First-principles data

Q: What does PET-OMat-S (machine-learned potential) give for Co₂HfSi [P4/mmm, no. 123]?
A: The C44 is 71.28 GPa, the ν_VRH is 0.340, the longitudinal acoustic velocity (polycrystalline average) is 5.088 km/s, the S-wave velocity of the polycrystalline material is 2.508 km/s and the ΘD (elastic) is 357.1 K.

Q: What does SevenNet-l3i5 (machine-learned potential) give for Ge₂Ni₂Pd₃SiV [Pm, no. 6]?
A: The S-wave velocity of the polycrystalline material is 2.132 km/s and the ΘD (elastic) is 298.3 K.

Q: What does DFT (PBEsol) give for the (111) face of L12 Al₃Sc [Pm3̄m, no. 221] (11.8 Å slab)?
A: The D(E) averaged from about 0.2 eV below to about 0.2 eV above EF is 0.481 states/eV per atom.

Task: estimate the DFT (PBE) result for ordered HfGe₀.₅Si₁.₅N₄ [Cm, no. 8].
Answer: effective mass of electrons 0.29 m_0

Q: What does hybrid DFT (HSE06) give for a two-dimensional crystal of S₂W [P6₃/mmc, no. 194] (2-layer slab)?
A: The CBM depth below vacuum is 3.72 eV.
In the lab, S2W (R3m) shows an electron affinity of 3.62 eV (film, 1 layer, inverse photoemission with UPS).

Task: estimate the PET-OMat-S (machine-learned potential) result for MgZn2S2Se [I-4m2].
Answer: volume 22.3 Å³ per atom

Task: estimate the DFT (PBE) result for chlorine replacing sulfur (next to 4 Zn) in ordered Zn₀.₇₅Hg₀.₂₅S₀.₅Te₀.₅ [P3m1, no. 156] (25% Cl-doped).
Answer: calculated HOMO-LUMO gap 0.000 eV

Q: What does DFT (PBE) give for a neutral zinc-on-magnesium antisite (site 1 of 2) in ordered Mg₀.₆Zn₀.₄O [R3̄m, no. 166] (supercell size: 40 atoms)?
A: The mean outward NN displacement Δr around the defect is 0.027 Å and the displacement d_max of the most displaced host atom is 0.029 Å.

Task: estimate the DFT (PBEsol) result for Si₄TaTi [F222, no. 22].
Answer: a 4.777 Å, unit cell dimension b 8.249 Å, lattice constant c 8.567 Å, density 6.713 g cm⁻³, average nearest-neighbor distance 2.531 Å and minimum interatomic distance 2.514 Å

Task: estimate the r²SCAN+SOC result for CNNbTi [P1̄, no. 2].
Answer: D(E) averaged from about 0.4 eV below to about 0.4 eV above EF 0.339 states/eV per atom

Q: What does DFT (PBE) give for the (10-10) surface of delta′-NbN [P63/mmc] (7.7 Å film)?
A: The D(E) averaged from about 0.2 eV below to about 0.2 eV above EF is 0.463 states/eV per atom.

Q: What does DFT (r2SCAN) give for chlorine replacing sulfur (next to 2 Mo and 1 Re) in MoReS₂Te₂ [Imm2, no. 44] (site fraction 1/8) (remark: doubtful)?
A: The D(E) averaged from about 0.4 eV below to about 0.4 eV above EF is 0.335 states/eV per atom.